Compound	Symmetry	Method	Volume [Å³/atom]	expt.
HfPd₆Sn	Fm3̄m	r2SCAN meta-GGA	15.9	-
BaPbO₃	Imma	r2SCAN meta-GGA	15.8	volume = 15.44 Å³/atom (diffraction)
LaTiNbO₆	P3	r2SCAN meta-GGA	13.6	-
Cu3InTe4	P-4m2	r²SCAN+rVV10	27.0	-
MnB4	Pnnm	r2SCAN meta-GGA	7.2	MnB4 (C2/m): volume = 7.33 Å³/atom (diffraction)
Bi8Te7	P-3m1	r²SCAN+rVV10	34.9	-
CaLaSi₄	I4̄m2	r2SCAN meta-GGA	21.4	-
ScBC	Cmcm	r2SCAN meta-GGA	10.8	-